Calculations on CsAuSe2 [P4/mbm] (at 2 GPa) with AK13 yield a calculated VBM–CBM gap of 1.48 eV. Calculations on paramontroseite VO$_2$ (+2% uniaxial strain along [001], other dimensions held) with BEEF-vdW yield a calculated VBM–CBM gap of 0.00 eV. Measurements on unstrained VO2 (P21/c) find a band gap of 0.7 eV (300 K). With HSE06, we obtain for PtNi$_{15}$ [P-6m2, No. 187] a calculated VBM–CBM gap of 0.00 eV. Calculations on monoclinic Cu$_2$SiS$_3$ (at 2.5 GPa) with AM05 yield a calculated VBM–CBM gap of 1.60 eV. Measurements on Cu2SiS3 (Cc) at ambient pressure find a band gap of 2.56 eV (powder). Calculations on KCdPS$_4$ [I-4, No. 82] with WC yield a calculated VBM–CBM gap of 2.60 eV. Calculations on ordered Sc$_2$S$_{0.5}$Se$_{2.5}$ [C2/m, No. 12] with HSE06 (remark: doubtful) yield a calculated VBM–CBM gap of 0.44 eV. Calculations on Sr3HfTiMnO9 [P3m1] (on the lattice of Ba3HfTiMnO9) with DD-r2SCANH yield a calculated VBM–CBM gap of 3.15 eV. Calculations on K$_2$Al$_2$IBr$_5$ [P1, No. 1] (on the lattice of K2In2IBr5) with evGW0@r2SCAN yield a calculated VBM–CBM gap of 3.22 eV. Calculations on Ba4TiRuO8 [Cmmm] (-0.5% uniaxial strain along [010]) with v2-sregTM yield a calculated VBM–CBM gap of 0.17 eV. With HISS, we obtain for La$_2$MnCo$_3$P$_4$ [P-4m2, No. 115] a calculated VBM–CBM gap of 0.00 eV. Calculations on SbTeSe3 [P21/m] with OFR2 yield a calculated VBM–CBM gap of 0.00 eV. With GW (G0W0@r2SCAN), we obtain for monoclinic WO$_3$ [P2$_1$/c, No. 14] (+1.5% shear strain between [010] and [001]) a calculated VBM–CBM gap of 2.84 eV. Experiment gives unstrained WO3 (P21/c) a band gap of 2.75 eV. Calculations on CdHg$_3$STe$_3$ [Amm2, No. 38] with N12 yield a calculated VBM–CBM gap of 0.00 eV. Calculations on SrMgZnSi$_2$ [I-4m2, No. 119] with PBEsol yield a calculated VBM–CBM gap of 0.00 eV. With BLYP, we obtain for InAl$_3$N$_2$P$_2$ [Cmm2, No. 35] a calculated VBM–CBM gap of 0.00 eV. With vdW-DF2, we obtain for ordered Sn$_{0.5}$Ge$_{0.2}$Si$_{0.3}$ [Imm2, No. 44] a calculated VBM–CBM gap of 0.00 eV. With rev-vdW-DF2, we obtain for TeSe$_2$ [Pa-3, No. 205] a calculated VBM–CBM gap of 0.00 eV. Calculations on VMo2 [I4/mmm] with GW (G0W0@PBEsol) yield a calculated VBM–CBM gap of 0.00 eV. Calculations on C$_4$O$_2$Se$_4$ [P2$_1$/c, No. 14] with SCAN yield a calculated VBM–CBM gap of 2.76 eV. Calculations on Au4Cu3Li [I4/mmm] with PBEsol yield a calculated VBM–CBM gap of 0.00 eV. Calculations on Y$_4$Sb$_3$Se [Pmm2, No. 25] with mBEEF yield a calculated VBM–CBM gap of 0.00 eV. Calculations on C$_{14}$H$_{14}$N$_4$O$_6$ [P-1, No. 2] (+3% uniaxial strain along [100]) with HSE06+D3(BJ) yield a calculated VBM–CBM gap of 3.58 eV. With r²SCAN, we obtain for Fe2Te3O12 [P21/c] (remark: not the ground state) a calculated VBM–CBM gap of 1.61 eV. With SCAN+rVV10, we obtain for YGe$_2$ [I4$_1$/amd, No. 141] (+1% biaxial strain in the (001) plane) a calculated VBM–CBM gap of 0.00 eV. When unstrained YGe2 (Cc (tetragonal), I41/amd) is measured, the band gap is 0 eV (a metal, no gap). With HISS, we obtain for C$_{13}$H$_{10}$N$_4$O$_5$ [C2, No. 5] a calculated VBM–CBM gap of 3.34 eV. With HSE06, we obtain for PbMnZnF$_6$ [P312, No. 149] a calculated VBM–CBM gap of 4.39 eV. Calculations on Ag$_2$Li$_2$TiS$_4$ [I-42m, No. 121] with PBE0 yield a calculated VBM–CBM gap of 3.65 eV. With HSE06, we obtain for Ti$_5$Pt$_3$Ni$_2$Ge$_5$ [C2, No. 5] (at 10 GPa) a calculated VBM–CBM gap of 1.11 eV. With HISS, we obtain for Ni$_3$Co [P6$_3$/mmc, No. 194] (-1.2% biaxial strain in the (0001) plane) a calculated VBM–CBM gap of 0.00 eV. Calculations on alpha-cristobalite GeO$_2$ (-0.8% uniaxial strain along [110]) with evGW0@r2SCAN yield a calculated VBM–CBM gap of 6.72 eV. Experimentally, unstrained GeO2 (rutile, P42/mnm) has a band gap of 4.68 eV. With BLYP, we obtain for TaMoRuIr5 [Pmm2] a calculated VBM–CBM gap of 0.00 eV. With HSE06, we obtain for ZrMo2O8 [P-3m1] (+1% uniaxial strain along [11-20]) (remark: doubtful: the cells may differ in a second way, such as a distortion that only some of them made, so their differences needn't come from the stated change) a calculated VBM–CBM gap of 4.40 eV.